Calculated properties

* TiGeSb, (100)-oriented film, ≈7 Å thick, Sb → Sn substitution at the outermost Sb sites: WC density of states within about 0.2 eV of the Fermi level 0.887 states/eV per atom
* titanium monosilicide (Cmmm, No. 65): DFT-PBEsol density of states within about 0.4 eV of the Fermi level 0.604 states/eV per atom
* CuNi7 (Fm-3m), Zn substituting for Ni (next to 12 Ni), 1 in 28: DFT (r2SCAN) (remark: doubtful: it includes the strain energy of another functional's geometry) substitution energy -0.37 eV
* Sr2Ca4SnGeO2 (Cmmm, No. 65): DFT-PBEsol mean distance from Ca to its 2 nearest neighbours 2.389 Å
* GaAl3O6 (R3, No. 146), silicon on the aluminum site (Si_Al) (site 1 of 3), 16.7% Si doping: DFT-PBE (remark: doubtful) net spin moment of the cell 0.440 μB, largest spin moment on one atom 0.200 μB
* In2ScGaAl4O12 (P1): DFT (LDA) (remark: doubtful: it includes the strain energy of another functional's geometry) energy of mixing from InGaAl2O6 and InScAl2O6 in the Cm structure 21.40 meV/atom
* Ag2In3 (0001) (P-3m1, No. 164), 5.8-Å-thick slab: DFT (LDA) (remark: doubtful: it includes the strain energy of another functional's geometry) surface energy 0.65 J/m²
* CdZn4Se5 (100) (I-4m2, No. 119), 6.1-Å-thick slab: vdW-DF-cx electron affinity 3.53 eV
* Co3Cu2AgSn2 (Pmm2): rSCAN density of states within about 0.4 eV of the Fermi level 0.524 states/eV per atom, spin polarisation near the Fermi level -40.39 %, largest spin moment on one atom 1.819 μB
* orthorhombic cadmium orthostannate (010), 5.0-Å-thick slab: PET-MAD-S 1.6 (machine-learned potential) surface energy 1.10 J/m²
* CdSe (P63/mmc), (11-20) surface, 6.1 Å film: DFT-PBEsol ionization energy 5.66 eV; vs measured: CdSe (wurtzite, P63mc): ionisation energy = 6.5 eV
* TiBr3 (P-1), sheet, 2 layers: PBE+D3(BJ) calculated band gap 0.00 eV
* InAlSb2 (P3m1, No. 156): SCAN calculated smallest direct gap 0.486 eV
* Nb6AlSb (Pm-3, No. 200), lead on the aluminum site (Pb_Al), 12.5% Pb doping: DFT-PBEsol lattice constant a 5.203 Å, mean distance from the doped site to its 12 nearest neighbours 2.990 Å, change in volume per atom 0.618 %
* NbSSe, Ta substituting for Nb in a sheet, under +1% of biaxial strain in its plane, 25% Ta: DFT (r2SCAN) (remark: doubtful) work function 5.79 eV
* MnGaGe (P4/nmm, No. 129): DFT-PBE (remark: doubtful) magnetic moment 0.62 μB per atom; vs measured: saturation moment per atom = 0.5533 μB (4.2 K, saturation magnetization)
* SnCuO2 (P4mm, No. 99), two-dimensional crystal, 4 layers thick: DFT (LDA) (remark: doubtful: the k-mesh, or the interpolation on it, may be too coarse) work function 5.17 eV
* Mg2ZnO3 (P-3m1, No. 164): SevenNet-0 (machine-learned potential) volume 9.8 Å³ per atom
* SnSi2CGe2 (Imm2, No. 44): PET-MAD-S 1.6 (machine-learned potential) (remark: without LO-TO splitting) highest zone-center phonon 574 cm⁻¹
* In6TeSSe4 (Cm, No. 8): PBE+D3(BJ) lattice constant a 11.85 Å, lattice constant b 4.145 Å, lattice constant c 13.68 Å, density 6.148 g/cm³, mean distance to the nearest neighbour 2.679 Å, β of the conventional cell 110.5 °
* Mg3ZnSn2Si2N8 (C2, No. 5): DFT-PBE energy of mixing from Mg2SnSiN4 and Zn2SnSiN4 in the I-4 structure -2.703 meV/atom
* ScInGa2O6 (R3, No. 146): SevenNet-0 (machine-learned potential) volume 11.3 Å³ per atom
* Si4Sn3Ge (P-43m): DFT-PBEsol formation energy 0.13 eV per atom
* hafnium zirconate (010) (Pmmn, No. 59), 7.1-Å-thick slab: HSE06@PBE calculated smallest direct gap 5.518 eV
* molybdenite (molybdenum(IV) sulfide) (P63/mmc, No. 194), neutral sulfur vacancy (V_S), +1% biaxial strain in the (0001) plane, 24-atom supercell: DFT (LDA) calculated gap between filled and empty levels 0.075 eV
* rock-salt hafnium mononitride (001), 6.8-Å-thick slab: DFT-PBE work function 2.33 eV; vs measured: HfN (Fm-3m): work function = 3.7 eV
* Sn3SSe5 (Cm, No. 8), two-dimensional crystal, thickness 1 layer: r²SCAN+D3(BJ) (remark: doubtful) electron effective mass 0.33 electron masses
* AlCl3, Si substituting for Al in a sheet, 1 in 8: DFT-PBE lattice constant a 6.039 Å, height between the outermost atoms 2.731 Å, mean distance from the doped site to its 6 nearest neighbours 2.403 Å, change in area per atom 0.572 %
* HfZrN2 (P-6m2, No. 187): SevenNet-l3i5 (machine-learned potential) formation energy -1.72 eV per atom
* AlBNP (P3m1), (11-20) surface, 11.1 Å film: DFT-PBE mean distance to the nearest neighbour 1.730 Å, distance between the film's outermost nuclei 10.04 Å, shortest distance between two atoms 1.415 Å
* ZrMoSe4 (P-6m2), neutral O interstitial, 24-atom cell: DFT (LDA) density of states within about 0.4 eV of the Fermi level 0.162 states/eV per atom
* LaAlO3 (I4/mcm), (100) surface, 10.8 Å film: DFT-PBE mean distance to the nearest neighbour 1.986 Å, distance between the film's outermost nuclei 10.10 Å, shortest distance between two atoms 1.823 Å